Computed values

| Crystal | Symmetry | System | Theory | Mean atomic volume [Å³ per atom] | observed |
|---|---|---|---|---|---|
| tetragonal Ag2Li2TiS4 | I-42m | -2% uniaxial strain along [001] | PBEsol | 20.1 | - |
| ScO2 | C2/m | - | r2SCAN+rVV10 | 10.5 | - |
| trigonal LaPtSbO6 | P-31m | - | BEEF-vdW | 14.6 | - |
| tetragonal Zr5Cu3 | P4/mmm | - | PET-OMAD-S (machine-learned potential) | 18.2 | - |
| Eu2Rh2Al8SiGe3 | I4mm | at 16 GPa | MACE-MPA-0 (machine-learned potential) | 16.2 | - |
| perovskite LaNiO3 | R-3c | - | r2SCAN | 11.1 | volume = 11.30 Å³/atom (diffraction) |
| Hg2GeSiP4 | I-4 | - | PET-OMAD-S+D3(BJ) (machine-learned potential) | 20.8 | - |
| cubic NiAg7 | Fm-3m | - | r2SCAN | 16.4 | - |
| orthorhombic Y3NbO7 | Cmcm | - | r2SCAN | 13.0 | - |
| Ti10TaNb | C2/m | +3.6% biaxial strain in the (001) plane | HSE06 | 17.8 | - |
| orthorhombic InPtSi | Pnma | - | TM | 17.4 | - |
| rhombohedral CdHg2Zn2Se5 | R3m | R3m order with 0% unlike pairs | PET-MAD-S 1.6+D3(BJ) (machine-learned potential) | 26.2 | - |
| tetragonal CaZn2As2 | P4/nmm | - | LDA | 19.1 | CaZn2As2 (P-3m1): volume = 21.03 Å³/atom (diffraction) |
| TaNbS5 | Pm | - | PBEsol | 23.9 | - |
| trigonal magnesium orthogermanate | P-3m1 | - | SevenNet-l3i5+D3(BJ) (machine-learned potential) | 11.1 | Mg2GeO4 (Fd-3m): volume = 10.01 Å³/atom (diffraction) |
| monoclinic CeCO | C2/m | - | PBEsol | 14.3 | - |